DFT results

compound, symmetry, case, theory, remark, result, lab value
InY2AlN4, P3m1, "(11-20) facet, film thickness 9.0 Å", PBEsol, -, IP 3.78 eV, -
In4As3Sb, Cm, "neutral H interstitial, 32-atom cell", r2SCAN, -, calculated electronic gap between occupied and empty levels 0.000 eV, -
Fe3Co2Ni, Cmmm, "(100) facet, film thickness 3.8 Å", PBE, -, DOS within ~0.2 eV of EF 0.880 states/eV per atom; spin polarisation of the electronic states near the Fermi level -64.81 %; maximum site-projected spin moment 3.001 μ_B, -
Ga6Te2SSe3, -, 2D slab, HSE06, -, calculated bandgap energy 2.70 eV, -
lead monosulfide, -, 2D slab, PBEsol, -, electron affinity 2.86 eV, -
In3AsSb2, Imm2, "(010) facet, film thickness 13.5 Å", PBEsol, -, E_surf 0.44 J m⁻², -
aluminum(III) oxide, R3m, "Ge substituting for Al (5-fold site), substitution level 1/14", PET-OMat-S (machine-learned potential), -, energy of substitution 5.50 eV, -
AlBN2, P3m1, "(11-20) facet, film thickness 8.6 Å", vdW-DF, doubtful: it includes the strain energy of another functional's geometry, E_surf 1.17 J m⁻², -
quartz (silicon(IV) oxide), P3221, "(0001) facet, film thickness 5.5 Å", r2SCAN+D4, -, IP 8.59 eV, SiO2 (amorphous): ionisation energy = 9.4 eV
wurtzite zinc telluride, P63mc, "(11-20) facet, film thickness 10.9 Å", r2SCAN, -, calculated smallest direct gap 2.349 eV, "ZnTe (P63mc): optical gap = 3.13 eV (nanostructure, 1.5 nm, (11-20) face, UV-Vis absorption)"
WMoN2, P-3m1, "(10-10) facet, film thickness 9.8 Å", LDA, doubtful: it includes the strain energy of another functional's geometry, E_surf 2.55 J m⁻², -
WMoTe4, -, "As substituting for Te (next to 2 Mo and 1 W) in a sheet, 1 in 24", PBEsol, doubtful, work function Φ 4.84 eV, -
Sn2Si4C3Ge3, Pmm2, "Al substituting for Si (next to 4 Ge), substitution level 1/8", r2SCAN+rVV10, -, DOS within ~0.4 eV of EF 0.092 states/eV per atom, -
TiNiSi2, -, "thin (001)-oriented layer, ~10 Å thick, indexed on the ordered crystal's axes, outermost Ti replaced by Ta", PW91, -, DOS within ~0.2 eV of EF 0.636 states/eV per atom, -
periclase (magnesium monoxide), -, "(001) facet, film thickness 4.3 Å", SCAN, -, E_surf 1.12 J m⁻², "surface energy = 1.15 J/m² ((001) face, extrapolated to 0 K)"
LaYSi, I4/mmm, "(100) facet, film thickness 8.9 Å", PET-MAD-S 1.6 (machine-learned potential), -, E_surf 0.97 J m⁻², -
Sn2GeSi, Cm, -, LDA, doubtful: it includes the strain energy of another functional's geometry, E_f 0.16 eV/atom, -
Hf4ZrC2N3, Imm2, "(010) facet, film thickness 6.9 Å", PBE, -, calculated bandgap energy 0.00 eV, -
Mo2SSe2Te, P3m1, -, PBE0, -, calculated max. energy gap near EF 1.628 eV; calculated electronic gap between occupied and empty levels 1.628 eV, -
natrotantite (Na2Ta4O11), -, -, HSE03, -, calculated max. energy gap near EF 4.703 eV; calculated electronic gap between occupied and empty levels 4.703 eV, band gap = 4.3 eV (powder)
TiMoSi4, P2/c, "(001) surface, 11.8 Å film", PBEsol, -, average nearest-neighbor distance 2.469 Å; distance between the top and bottom atomic planes of the slab 10.56 Å; min. internuclear distance 2.390 Å, -
Sr2HfRuO6, I4/m, -, LDA, -, DOS within ~0.4 eV of EF 0.338 states/eV per atom; spin polarisation of the electronic states near the Fermi level -43.96 %; maximum site-projected spin moment 1.026 μ_B, -
MgZn2O3, P3m1, "Au substituting for Mg (site 1 of 2), substitution level 1/6", r2SCAN, -, total spin moment per cell 1 μ_B; maximum site-projected spin moment 0.340 μ_B, -
wurtzite indium monoantimonide, P63mc, "(11-20) facet, film thickness 6.9 Å", PBEsol, -, IP 4.94 eV, InSb (F-43m): ionisation energy = 4.77 eV